DFT results

compound; symmetry; system; functional; remark; result; measured
TaHf4VC3; P3m1; on the lattice of TaNb4VC3; DFT (PBEsol); -; "mean nearest-neighbor separation 2.151 angstrom; ⟨d⟩ from the Hf site to its 3 NNs 2.206 angstrom"; -
NaAgGa2S4; I-42m; -; r²SCAN+D3(BJ); -; average electron effective mass 0.23 m₀; -
tetragonal Rb4Sr4AsPBi2; I4mm; -; MACE-MPA-0+D3(BJ) (machine-learned potential); -; heat of formation -0.70 eV/atom; -
M'-type YTaO4; -; +4.5% [010]/[100] shear strain; hybrid DFT (HSE06); without LO-TO splitting; maximum zone-center phonon frequency (no LO-TO splitting) 830 1/cm; unstrained YTaO4 (M' (modified monoclinic), P2/c): highest zone-centre phonon = 818 cm⁻¹ (powder, Raman-active modes only, Raman spectroscopy)
monoclinic Pb3Sn2HgTe6; C2/m; -; HSEsol; -; calculated VBM–CBM gap 0.00 eV; -
orthorhombic GeTe; Cmc2_1; -; r²SCAN+rVV10; doubtful: two programs disagree under rev-vdW-DF2; lattice constant b 14.72 angstrom; -
orthorhombic LaYFe2Ge2Si4; Amm2; -; DFT (r2SCAN); -; lowest q = 0 optical phonon frequency ν_opt (minus sign if imaginary) 95.05 1/cm; -
orthorhombic BaSrAu2Ga2Sn4; Amm2; -; DFT (PBEsol); doubtful; density of states within about 0.2 eV of the Fermi energy 0.367 states/eV per atom; -
orthorhombic ScNb5; Cmmm; -; DFT (PBEsol); -; mean atomic volume 18.1 Å3/atom; -
monoclinic As2Se3; P21/c; -3% uniaxial strain along [001], other dimensions held; r²SCAN+D3(BJ); -; "energy relative to the unstrained structure 6.891 meV per atom; σ_uniaxial (tensile > 0) -2.888 GPa"; -
Li3VO4; I-42m; -; hybrid DFT (HSE06); -; mean atomic volume 10.5 Å3/atom; Li3VO4 (Pmn21): volume = 10.65 Å³/atom (diffraction)
monoclinic BaPb2V6O18; C2; +1.5% [001]/[010] shear strain; HISS; -; calculated VBM–CBM gap 4.67 eV; -
tetragonal Ir3Zn; P4/mmm; -; hybrid DFT (HSE06); doubtful: it includes the strain energy of another functional's geometry; heat of formation -0.09 eV/atom; -
MgHfPd2; P4/mmm; -; PBEsol+DMFT; -; "largest persistent d-electron local moment in the paramagnet 0.000 μB; highest instantaneous on-site magnetic moment of the d electrons 0.709 μB; mass enhancement factor 1.008"; -
TaMo3; Fm-3m; -; PET-OMat-S (machine-learned potential); -; heat of formation -0.11 eV/atom; -
LiMgPtP; F-43m; -; rev-vdW-DF2; -; lowest q = 0 optical phonon frequency ν_opt (minus sign if imaginary) -88.52 1/cm; -
rhombohedral Sn3Si4C3; R3m; -; r²SCAN+SOC; -; mean atomic volume 17.9 Å3/atom; -
tetragonal Ba3Mg2Zn; P4/mmm; -; hybrid DFT (HSE06); -; mean atomic volume 39.6 Å3/atom; -
orthorhombic TaPt; Cmcm; (010)-plane biaxial strain: +3%; r²SCAN+SOC; -; "density of states within about 0.2 eV of the Fermi energy 0.694 states/eV per atom; average band velocity magnitude at EF 3.334 10⁵ m/s; energy relative to the unstrained structure 34.07 meV per atom; average in-plane normal stress (+ tensile, − compressive) 10.71 GPa"; -
orthorhombic VRh2; Cmcm; -; DFT (PBEsol); -; "density of states within about 0.2 eV of the Fermi energy 1.159 states/eV per atom; Voigt–Reuss–Hill shear modulus 107.5 GPa; Hill Young's modulus EH 285.0 GPa; Poisson's ratio (Hill) 0.326; polycrystalline longitudinal sound velocity 6.228 km s⁻¹; polycrystalline transverse sound velocity 3.166 km s⁻¹"; -
Cu2MoBr6; R-3; -; DFT (r2SCAN); -; net magnetization 0.22 Bohr magnetons per atom; -
PtPdNi2; Cmmm; -; DFT (r2SCAN); -; net magnetization 0.61 Bohr magnetons per atom; -
orthorhombic Ti2IrGe5; C222; -; hybrid DFT (HSE06); -; density of states within about 0.2 eV of the Fermi energy 0.354 states/eV per atom; -
rhombohedral Ag2InBiCl6; R3; in the Na2InBiCl6 lattice; DFT (PBEsol); -; "average high-frequency dielectric constant 4.520; direction-averaged n(0) 2.126; birefringence (ne − no) -0.023"; -
monoclinic Gd6As2PSb3; C2/m; -; MACE-MPA-0 (machine-learned potential); -; lowest q = 0 optical phonon frequency ν_opt (minus sign if imaginary) 71.65 1/cm; -
Nb8AsP7; Cmm2; -; DFT (r2SCAN); -; distance from P to its farthest first-shell neighbor 2.566 angstrom; -
monoclinic Al4GeO8; C2/m; -; DFT (r2SCAN); -; calculated VBM–CBM gap 4.80 eV; -
Co9CuPd2; Immm; -; hybrid DFT (HSE06); doubtful: the cell isn't fully relaxed; "density of states within about 0.4 eV of the Fermi energy 0.310 states/eV per atom; spin polarisation of the electronic states near the Fermi level -32.51 %; maximum local spin moment 2.260 μB"; -
tetragonal Bi2S3; P-42_1c; -; DFT (r2SCAN); without LO-TO splitting; maximum zone-center phonon frequency (no LO-TO splitting) 318 1/cm; -
rhombohedral Mg2CdHg4S7; R3m; -; r²SCAN+D4+SOC; -; mean atomic volume 24.5 Å3/atom; -
tetragonal BeCuAgGeTe4; I-4; -; hybrid DFT (HSE06); -; mean atomic volume 27.3 Å3/atom; -
In3GaBi4; P-43m; -; DFT (PBEsol); -; density of states within about 0.2 eV of the Fermi energy 0.112 states/eV per atom; -